Simulation summary

crystal  symmetry  method  remark  volume [Å³ per atom]  experiment
Br2 Cl1 I3 Rb2 W1  Cm  PBEsol  -  34.4  -
Cu3 Ti2  I4/mmm  HISS  doubtful  14.0  volume = 13.77 Å³/atom (diffraction)
Ba3 Cu2 Ir8 Sb6 Sr1  Fmm2  PET-OMat-S (machine-learned potential)  -  22.1  -
Al1 Ga3 Ir2 Zr2  Cm  PBEsol  -  16.5  -